DFT results

Crystal  Space group  Case  Theory  Remark  Result  measured
tetragonal B2C2Y  P4/mbm  Cl dopant on a B site, 1/16 substitution  DFT-PBEsol  -  density of states within about 0.4 eV of the Fermi level 0.153 states/eV per atom  -
trigonal As2S6TiTl2  P-3  -  PW91  doubtful: it includes the strain energy of another functional's geometry  energy of formation -0.59 eV/atom  -
orthorhombic O2Zr  Pca2_1  (100) face, film 5.3 angstroms in thickness  DFT (LDA)  -  electron affinity 4.00 eV  O2Zr (phase not stated): electron affinity = 2.5 eV
tetrataenite (FeNi)  -  -  LAK  -  density of states within about 0.4 eV of the Fermi level 0.536 states/eV per atom; spin polarisation near the Fermi level -56.74 %; largest spin moment on one atom 2.924 μB  FeNi (alloy, Fm-3m): ordered moment = 2.6 μB (for Fe, neutron diffuse scattering)
orthorhombic AlW3  Immm  -  DFT-PBE  -  volume 15.8 Å³/atom  -
BiGeSbSe2Te2  -  nanosheet  DFT-PBE  -  ionization energy 5.55 eV  -
tetragonal Cl3PY2  P4/mmm  -  DFT (LDA)  doubtful  density of states within about 0.4 eV of the Fermi level 0.234 states/eV per atom  -
TaTiB2  R-3m  (10-10) surface, 4.7 Å film  AM05  doubtful: it includes the strain energy of another functional's geometry  surface energy 4.05 J/m2  -
rhombohedral Fe3Mn  R-3m  -  PET-OMat-S (machine-learned potential)  without LO-TO splitting  top optical phonon 238 cm-1  -
hexagonal NZr  P6_3/mmc  (10-10) face, film 8.2 angstroms in thickness  CHGNet 0.3.0 (machine-learned potential)  -  surface energy 0.96 J/m2  -
monoclinic CoNi3O4  P2/m  -  DFT-PBEsol  -  largest spin moment on one atom 2.292 μB  -
monoclinic Ge4SeSnTe4  Cm  neutral vacancy on the Ge sublattice (site 4 of 4), 30-atom host supercell, chemical potentials taken from the elemental phases  MACE-MPA-0 (machine-learned potential)  doubtful: it includes the strain energy of another functional's geometry  defect formation energy 0.00 eV  -
HfZr5N6  C2/m  (100) surface, 13.8 Å film  DFT-PBE  doubtful: the k-mesh, or the interpolation on it, may be too coarse  density of states within about 0.2 eV of the Fermi level 0.364 states/eV per atom  -
NaIn2  P6/mmm  (10-11) surface, 5.5 Å film  DFT-PBE  -  calculated band gap 0.00 eV  -
orthorhombic ordered Mg0.25Zn0.75O  Pmm2  N dopant on an O site (next to 2 Mg and 2 Zn), 25% N doping  DFT-PBE  doubtful: the moment doesn't fit the electron count, so bands are partly filled on this k-mesh  net spin moment of the cell 0.772 μB; largest spin moment on one atom 0.488 μB  -
Sn3Ge3N8  R-3m  Al substituting for Ge (4-fold site), 1 in 6  DFT-PBEsol  -  largest spin moment on one atom 0.080 μB  -